When MnPt7Si2 (space group I4/mmm, #139) (uniaxially strained by -1% along [001]) is calculated with DFT (PBEsol), the volume is 15.0 Å³/atom. We ran GFN1-xTB (tight binding) on CaTi2O4 (space group Cmcm) and found that its volume is 7.5 Å³/atom. Measurements on it find a volume of 10.87 Å³/atom (diffraction). We ran PET-OMat-S+D3(BJ) (machine-learned potential) on Mg2Zn2SiGeO8 (space group Cm, #8) (at 12 gigapascals) and found that its volume is 10.1 Å³/atom. We ran r2SCAN+rVV10 on Sn2Cd2SeTe3 (space group P3m1, #156) (remark: doubtful: this method may have relaxed the cell to another structure than the given one) and found that its volume is 36.7 Å³/atom. We ran DFT (PBEsol) on CoRhNi4Zn2C2 (space group I4/mmm, #139) and found that its volume is 10.6 Å³/atom. We ran DFT (LDA) on Ti2PSb (space group P63/mmc) and found that its volume is 17.0 Å³/atom. We ran rVV10 on C4MnNTe5 (space group C2/c, #15) and found that its volume is 24.3 Å³/atom. We ran PET-MAD-S 1.6 (machine-learned potential) on NaInSbH (space group P6_3mc, #186) and found that its volume is 24.6 Å³/atom. We ran PET-OMat-S (machine-learned potential) on RbNaAg2Se2 (space group C2/m, #12) and found that its volume is 36.4 Å³/atom. When ZnFeO2 (space group Pmmm, #47) is calculated with PET-OMat-S (machine-learned potential), the volume is 10.5 Å³/atom. When BaAg2Sn3 (space group P6/mmm, #191) is calculated with SevenNet-l3i5 (machine-learned potential), the volume is 28.0 Å³/atom. When LaY3Ag2 (space group P4/mmm, #123) (uniaxially strained by +2.4% along [110]) is calculated with SevenNet-l3i5 (machine-learned potential), the volume is 28.3 Å³/atom. When NbNi5 (space group F-43m) (at 3 GPa) is calculated with DFT (r2SCAN), the volume is 11.4 Å³/atom. When MnCo2Sn (space group Fm-3m, #225) (uniaxially strained by +3% along [110]) is calculated with DFT (PBEsol), the volume is 13.0 Å³/atom. As measured, unstrained MnCo2Sn (Fm-3m) has a volume of 13.57 Å³/atom (diffraction). We ran DFT (PBEsol) on Co3Pt2 (space group P-3m1, #164) (ε_biax = +0.75% in the (0001) plane) and found that its volume is 12.8 Å³/atom. When LaBiH2I4 (space group C2/m, #12) is calculated with r2SCAN+D3(BJ), the volume is 29.2 Å³/atom. We ran MACE-MPA-0 (machine-learned potential) on Ca2OsBiO6 (space group R-3, #148) and found that its volume is 14.0 Å³/atom. We ran DFT (r2SCAN) on IrIn2 (space group Fddd, #70) (ε_biax = -1.5% in the (001) plane) and found that its volume is 19.6 Å³/atom. When ScIr2Ga (space group Fm-3m, #225) is calculated with DFT (LDA), the volume is 14.5 Å³/atom. When Sn4BiAs2 (space group P1, #1) is calculated with PET-OMat-S (machine-learned potential), the volume is 31.7 Å³/atom. When MoIrCuAl5 (space group P3m1) is calculated with DFT (PBEsol), the volume is 15.1 Å³/atom. When C10H10Cl2HgN6O2 (space group P-1, #2) is calculated with r2SCAN+D3(BJ), the volume is 10.9 Å³/atom. In the lab, it shows a volume of 11.54 Å³/atom (298 K, diffraction). When LaCuGe (space group P-6m2) (-0.75% biaxial strain in the (0001) plane) is calculated with vdW-DF3-opt1, the volume is 21.1 Å³/atom. We ran DFT (r2SCAN) on Heusler TiRu2Ga (space group Fm-3m) and found that its volume is 14.0 Å³/atom.